PBE+D3 predicts that GaAlN2(010) surface (Cm, monoclinic) (7.9 Å film) has a calculated band gap of 2.28 eV.
AM05 gives ScZn3 (P6_3/mmc, hexagonal) a calculated band gap of 0.00 eV.
HSE06@PBE predicts that cotunnite-type barium chloride has a calculated band gap of 6.33 eV.
DFT-PBEsol predicts that GaAl3N4 (Cm) has a calculated band gap of 3.46 eV. Experimentally, Al0.75Ga0.25N (alloy, wurtzite, P63mc) has a band gap of 5.25 eV (film, 300 K, deep-UV photoluminescence).
DFT-HSE06 predicts that an isolated sheet of AlGa5Te5Se has a calculated band gap of 2.11 eV.
DFT-HSE06 predicts that Al2NP (R3m) (remark: doubtful: the step to a band edge, which was taken from another method's bands, may not hold here) has a calculated band gap of 0.00 eV.
PBE0@PBE predicts that Hf2ZrS6 (C2/m, monoclinic) has a calculated band gap of 2.33 eV.
PBE0@PBE gives cubic CsO4Cl(001) surface (4.0 Å film) a calculated band gap of 7.84 eV.
r2SCAN+D3(BJ) predicts that BaSeS3(001) surface (P2_1/m, monoclinic) (20.4 Å film) has a calculated band gap of 1.29 eV.
RPBE gives PbSn4Te5 (I4/mmm, tetragonal) a calculated band gap of 0.37 eV.
DFT-HSE06 gives wurtzite aluminum nitride(11-20) surface (9.3 Å film) a calculated band gap of 4.24 eV. Measurements on bulk AlN (adamantine, P63mc) find a band gap of 6.2 eV (300 K).
DFT-PBE gives yttrium scandate(11-20) surface (P3m1, trigonal) (3.5 Å film) a calculated band gap of 3.11 eV. In the lab, YScO3 (amorphous) shows a band gap of 6.0 eV (film).
PBE0@PBE gives Cs2Rb3KBr6 (Cmmm) a calculated band gap of 5.86 eV.
HSE06@PBE gives MgZnSe2(11-20) surface (R3m, rhombohedral) (6.1 Å film) a calculated band gap of 3.23 eV.
HSE06@PBE predicts that ZnGeBr6 (R3, rhombohedral) has a calculated band gap of 2.32 eV.
DFT-PBEsol predicts that the (100) surface of In2TeS (Pmn21) (6.3 Å film) (remark: doubtful) has a calculated band gap of 0.18 eV.
r2SCAN+D3(BJ) predicts that a sheet of Ti4N4Cl3Br (Fmm2) (2 layers) has a calculated band gap of 0.70 eV.
DFT-r2SCAN predicts that rhodium metal(111) surface (Fm-3m, cubic) (8.7 Å film) has a calculated band gap of 0.00 eV. When bulk Rh (Fm-3m) is measured, the band gap is 0 eV (a metal, no gap).
PBE+D3 gives Zn5SeTe4(100) surface (Imm2, orthorhombic) (6.4 Å film) a calculated band gap of 1.88 eV.
DFT-PBEsol predicts that the (100) surface of KIn2Ga2 (I4/mmm) (4.6 Å film) has a calculated band gap of 0.00 eV.
DFT-PBEsol predicts that TaNbC2 (R-3m, rhombohedral) has a calculated band gap of 0.00 eV.
PBE0@PBE gives the (010) surface of GeSi2N4 (P21/m) (4.4 Å film) a calculated band gap of 2.60 eV.
PBE+D3(BJ) predicts that Ge3Si2C(11-20) surface (P3m1, trigonal) (7.4 Å film) (remark: doubtful: the gap is so narrow that the bands may be crossed or inverted) has a calculated band gap of 0.07 eV.
WC predicts that In3PAsSb(010) surface (Cm, monoclinic) (8.7 Å film) has a calculated band gap of 1.11 eV.
HSE06@PBE gives an isolated sheet of W2Se3Te (C2/m, monoclinic) (1 layer) a calculated band gap of 1.99 eV.
PBE+SOC gives a (110)-oriented slab of cesium (about 8 Å thick) a calculated band gap of 0.00 eV.
DFT-PBEsol predicts that a (110)-oriented slab of AuPt (about 8 Å thick) has a calculated band gap of 0.00 eV.
revPBE+D3(BJ) gives L12 Mg3Sn a calculated band gap of 0.00 eV.
DFT-PBEsol predicts that In2GaSb2As (Imm2) has a calculated band gap of 0.00 eV.
DFT-PBEsol predicts that the (010) surface of Sc2AlInN4 (Cm) (6.3 Å film) has a calculated band gap of 0.97 eV.
DFT-PBE gives Pd3B (Pnma, orthorhombic) a calculated band gap of 0.00 eV. Experiment gives it a band gap of 0 eV (metallic, no gap).
DFT-HSE06 gives B2NP(11-20) surface (P3m1, trigonal) (8.6 Å film) a calculated band gap of 1.62 eV.